Calculated properties

Within GGA-PBE, Sn2Ge7Si (Cm) is found to have a lattice constant a of 7.249 Å, a lattice constant b of 4.185 Å and a lattice constant c of 17.23 Å. Within PET-OMat-S (machine-learned potential), a neutral F vacancy in LiF (Fm-3m) (54-atom cell, Li-rich) is found to have a defect formation energy of -0.40 eV. Within GGA-PBE, TaVRu2 (110) (P4/mmm, tetragonal) (8.3 Å thick film) is found to have a density of states within about 0.2 eV of the Fermi level of 1.086 states/eV per atom. ScYN2 (P4/mmm, tetragonal) was studied in GGA-PBE, where its lattice constant a equals 3.349 Å, its lattice constant c equals 4.722 Å, its density equals 5.075 g/cm³, its mean distance to the nearest neighbour equals 2.361 Å and its shortest distance between two atoms equals 2.361 Å. SrCaOsH6 (110) (F-43m, cubic) (7.8 Å thick film) was studied in PW91 (remark: doubtful: it includes the strain energy of another functional's geometry), where its surface energy equals 0.76 J/m². Within GGA-PBEsol, ordered Ge0.75Sn0.25 (010) (P21/m, monoclinic) (hydrogen-terminated film, 8.2 Å thick) is found to have an ionization potential of 4.66 eV. In3Al6CN8 (P1, triclinic) (well-separated dopants) was studied in PBE+D3(BJ), where its net spin moment of the cell equals 2 μB and its largest spin moment on one atom equals 0.439 μB. An ultrathin sheet of ZrSSe (C2/m, monoclinic) (2 ML) was studied in HSE06@PBE, where its calculated band gap equals 1.46 eV. Measurements on bulk ZrSSe (alloy, P-3m1) find a band gap of 1.32 eV (optical absorption). ordered Ga0.5Al0.5 (100) (Aem2, orthorhombic) (9.1 Å thick film) was studied in GGA-PBEsol (remark: doubtful), where its density of states within about 0.2 eV of the Fermi level equals 0.229 states/eV per atom. FeNiB (010) (Ima2, orthorhombic) (7.5 Å thick film) was studied in GGA-PBEsol, where its density of states within about 0.2 eV of the Fermi level equals 0.765 states/eV per atom, its spin polarisation near the Fermi level equals -55.97 % and its largest spin moment on one atom equals 2.480 μB. Sn3Ge3SeS2Te3 (Cm) was studied in GGA-PBE (remark: doubtful: it includes the strain energy of another functional's geometry), where its energy of formation equals -0.23 eV per atom. CaLaIn2 (I4/mmm, tetragonal) was studied in GGA-PBEsol, where its volume equals 28.4 Å³ per atom.